First-principles data

antiperovskite La₃InO, (100) surface by RPBE => adsorption energy of whole N2 in RPBE -1.93 eV
Li2CdGeS4 (I-4) by DFT-HSE06 => calculated least direct gap 3.78 eV; vs experimental value: Li2CdGeS4 (Pmn21): band gap 3.05 eV (powder, diffuse reflectance)